DFT results

crystal; space group; system; method; remark; result; observed
monoclinic Cs₂K₂Na₄Te₃Se; Pm; -; HSE; -; CsKNa₂Te₂–CsKNa₂Se₂ mixing energy (P21/m endmembers as reference) 10.05 meV per atom; -
orthorhombic Pd₅CuIn₂; Pbam; Ag dopant on a Cu site (Ag(Cu)), sublattice concentration 1/4; HSE; -; DOS within ~0.4 eV of EF 0.237 states/eV per atom; -
Hf3CuC; Cmcm; (110) surface, 6.3 Å film; GGA-PBEsol; -; surface energy σ 2.47 J/m2; -
MgTaZnSn; P-1; -; HSE; -; theoretical VBM–CBM gap 0.00 eV; -
hexagonal CaAu₃Zn₃; P6₃/m; -; r²SCAN; doubtful; DOS within ~0.4 eV of EF 0.245 states/eV per atom; -
monoclinic ZrTi₂NiSi₄; Pm; neutral vacancy on the Ni sublattice (V(Ni)), supercell size: 32 atoms; DFT-LDA; -; DOS within ~0.4 eV of EF 0.568 states/eV per atom; -
Hf4ZrSe10; C2/m; sheet, 2 layers; DFT-LDA; -; electron affinity χ 5.38 eV; -
monoclinic ordered Sc₂S₂.₅Se₀.₅; C2/m; -; HSE; -; mean atomic volume 22.2 Å^3/atom; -
tetragonal VSiSb; P4/nmm; Nb dopant on a vanadium site (Nb(V)), sublattice concentration 1/8; GGA-PBEsol; -; substitution energy -0.25 eV; -
monoclinic Pb₅Sn₂Se₂Te₅; Cm; Li dopant on a Pb site (Li(Pb)) (site 2 of 5), sublattice concentration 1/15; r²SCAN; -; "unit-cell parameter a 7.739 Å; b-axis length 4.502 Å; c lattice constant 25.88 Å; average nearest-neighbor distance at the 6-coordinate dopant site 3.148 Å; relative variation of the volume per atom -1.491 %"; -
CuRhF6; P-31c; -; r²SCAN; -; "unit-cell parameter a 4.794 Å; c lattice constant 9.016 Å"; -
B-tantalum pentoxide; C2/c; (001) facet, 13.4 Å thin film; HSE; -; ionization potential 9.56 eV; -
In3GaAs4; P3m1; (11-20) surface, 10.5 Å film; HISS+SOC; -; theoretical min. direct gap 1.651 eV; bulk In0.75Ga0.25As (alloy, F-43m): band gap = 0.57 eV (12 K, band-to-band photoluminescence peak)
tetragonal MoRh₃Al₂; P4/mmm; Ni dopant on a Rh site (Ni(Rh)) (13-fold site), sublattice concentration 1/12; HSE; -; substitution energy 1.15 eV; -
orthorhombic In₄Ga₄As₅Sb₃; Amm2; -; HSE; -; "theoretical largest Eg near the Fermi energy 0.262 eV; theoretical occupied-unoccupied gap 0.262 eV"; -
cubic Y₂PdAg; Fm3̄m; -; PET-OMAD-S (machine-learned potential); -; bulk elastic modulus 83 GPa; -
monoclinic W₃MoSe₃Te₅; Cm; neutral vacancy on the Te sublattice (V(Te)) (site 2 of 5), relative to the pure elements, supercell of 24 atoms; PET-OMAD-S (machine-learned potential); doubtful: it includes the strain energy of another functional's geometry; formation energy E_f 2.63 eV; -
Pd7CuAs2; I4/mmm; -; GGA-PBEsol; -; "C33 207.1 GPa; C44 64.76 GPa; VRH Poisson's ratio 0.367; isotropic aggregate VP 4.792 km s⁻¹; shear sound speed (polycrystalline) 2.194 km s⁻¹; Debye temperature (elastic) 296.3 K"; -
pyrite-type platinum diphosphide; Pa3̄; neutral H interstitial defect (Hᵢ), 24-atom host supercell, P-rich regime; GGA-PBEsol; -; formation energy E_f 1.96 eV; -
tetragonal Sc₈GeAs₅; I4̄; neutral vacancy on the Sc sublattice (V(Sc)) (site 2 of 2), supercell size: 28 atoms; r²SCAN; -; DOS within ~0.4 eV of EF 0.748 states/eV per atom; -
monoclinic UCu₂P₂O₁₀; C2/m; Se dopant on an O site (Se(O)) (site 4 of 4), sublattice concentration 1/20; GGA-PBEsol; -; "net μ_spin per cell 0.000 Bohr magnetons; max. atomic spin moment ms 0.592 Bohr magnetons"; -
monoclinic Nb₄MnRuIr₆; C2/m; -; HISS; doubtful: it includes the strain energy of another functional's geometry; Nb₂RuIr₃–Nb₂MnIr₃ mixing energy (Cmmm endmembers as reference) 4.595 meV per atom; -
La3Pt3Ge; P-1; neutral Ge vacancy, 28-atom cell, from the pure elements; r²SCAN; -; formation energy E_f 1.32 eV; -
trigonal Sc₂Pt₃Sn; P3̄m1; -; HSE; -; DOS within ~0.4 eV of EF 0.388 states/eV per atom; -
hexagonal LaB₈; P6/mmm; -; WC; -; E_form 0.59 eV atom⁻¹; -
Pt3Ag; I4/mmm; Mg substituting for Ag, 1 in 8; r²SCAN+SOC; -; DOS within ~0.4 eV of EF 0.948 states/eV per atom; -
rhombohedral RbLi₂BiCl₆; R3̄; -; HSE; -; "unit-cell parameter a 6.671 Å; c lattice constant 23.74 Å; calculated density 2.837 g/cm³; average nearest-neighbour interatomic distance 2.637 Å; min. internuclear distance 2.541 Å"; -
La6GeTe5; C2/m; Br substituting for Te (site 3 of 3), 1 in 15; GGA-PBEsol; -; DOS within ~0.4 eV of EF 0.587 states/eV per atom; -
tetragonal TaV₅Rh₂; P4̄m2; neutral Rh-on-vanadium antisite defect (Rh(V)) (site 1 of 2), relative to the pure elements, supercell of 32 atoms; BEEF-vdW; doubtful: it includes the strain energy of another functional's geometry; formation energy E_f -0.16 eV; -
tetragonal YInBi₂; P4/mmm; (110) facet, 8.8 Å thin film; DFT-LDA; doubtful: it includes the strain energy of another functional's geometry; surface energy σ 0.64 J/m2; -
tetragonal Ta₂Ru₃Co₃; P4̄m2; Zr dopant on a Ta site (Zr(Ta)) (next to 8 Co and 4 Ru), sublattice concentration 1/8; rev-vdW-DF2; -; DOS within ~0.4 eV of EF 1.139 states/eV per atom; -
orthorhombic Ag₂BiSbSe₄; Imma; -; r²SCAN; -; theoretical VBM–CBM gap 0.39 eV; -